B19 TiPt in Pmma, uniaxially strained by +3% along [010] by MEAM (force field) => E_strained − E_unstrained 5.122 meV/atom, uniaxial stress (tension positive) 3.168 GPa
TiW2Mo3Co7 in R3m by r2SCAN meta-GGA => E_f 0.0 eV/atom
Ga3Al3P4N2 in P3m1 by PET-OMat-S+D3(BJ) (machine-learned potential) => V/N 17 Å³/atom
B2 SrO, under an applied pressure of 20 GPa by r2SCAN meta-GGA => V/N 13 Å³/atom [experiment: SrO (Fm-3m) at ambient pressure: volume = 14.99 Å³/atom (diffraction)]
Tl2MnF6 in P-3m1 by DFT-LDA (remark: doubtful) => average electron effective mass 3.99 m₀
La8Au2Ag in C2/m by DFT (PBEsol) => V/N 30 Å³/atom
Cs2Li2RhO4 in Immm by r2SCAN meta-GGA => V/N 16 Å³/atom
CdCrRh2 in P4/mmm by WC => near-Fermi-level density of states (DOS, window half-width ≈ 0.2 eV) 0.862 states/eV per atom, Fermi velocity averaged over the Fermi surface 3.974 10⁵ m/s
Ti4O5 in I4/m, uniaxially strained by +1% along [001] by HSE12s => near-Fermi-level density of states (DOS, window half-width ≈ 0.2 eV) 0.192 states/eV per atom, E_strained − E_unstrained 1.403 meV/atom, uniaxial stress (tension positive) 4.659 GPa
Zr2Au2C in R-3m by vdW-DF3-opt2 => calculated band gap 0.0 eV
CsHg2AlTe4 in I222 by r2SCAN meta-GGA => E_f -0.6 eV/atom
BaGa2GeO6 in R3, R3 order with 33% unlike pairs by HSE06 hybrid DFT => ρ 5.175 g/cm³, mean nearest-neighbour (NN) spacing 1.974 Å, a-axis length 5.059 Å, lattice parameter c 38.69 Å
Sc2Co3Ir3B4 in P6/mmm, shear strain of +1.12% between the [1-100] and [0001] directions by r2SCAN meta-GGA => net magnetization 0.1 μ_B/atom
SiH3F in P2_1/c by r²SCAN+D4 => V/N 13 Å³/atom
InGaSSe, isolated sheet, ε_biax = -0.75% in plane by r2SCAN meta-GGA (remark: doubtful) => electron affinity χ 3.5 eV
PdInF6 in P-1, uniaxially strained by -1.2% along [100] by r2SCAN meta-GGA => E_strained − E_unstrained 0.427 meV/atom, uniaxial stress (tension positive) -0.327 GPa
Ti2Au3 in Cmcm by r2SCAN meta-GGA => ρ 13.50 g/cm³, mean nearest-neighbour (NN) spacing 2.804 Å, a-axis length 14.43 Å, unit cell dimension b 4.945 Å, lattice parameter c 4.736 Å, average Au-site bond length (12 nearest neighbors) 2.885 Å
TiV2CrN4 in Cmmm by PET-OMat-S (machine-learned potential) => wavenumber of the lowest-lying optical phonon at the Brillouin zone centre (negative if imaginary) -79.55 cm-1
Hf3TiFe4 in P4/mmm by SevenNet-l3i5 (machine-learned potential) => wavenumber of the lowest-lying optical phonon at the Brillouin zone centre (negative if imaginary) 48.47 cm-1
Ag8Al3Ga3 in Pm, Pm configuration, 29% heteroatomic pairs by PET-OMat-S (machine-learned potential) => energy difference ΔE with respect to the Pm arrangement having 67% dissimilar-atom pairs 0.648 meV/atom
LiP3O8 in C2/m by DD-r²SCANH => optical absorption threshold at 10 per micron 10.67 eV, R(589 nm) 4.085 %, refractive index n (λ = 589 nm) 1.507, k (589 nm) 0.000, refractive index n (λ = 193 nm) 1.570, k (193 nm) 0.000
LuSbO4 in I4_1/amd by DFT (PBEsol) => calculated band gap 2.1 eV
Ba2GeTe4 in P21/m by DD-r²SCANH => calculated band gap 1.5 eV
ZrGe4SiN8 in I-4 by PET-OMat-S (machine-learned potential) (remark: doubtful: the cell is unstable against strain in DFT) => elastic tensor component C11 185.9 GPa, elastic tensor component C12 202.0 GPa, elastic tensor component C13 140.1 GPa, elastic tensor component C33 221.0 GPa, elastic tensor component C44 80.77 GPa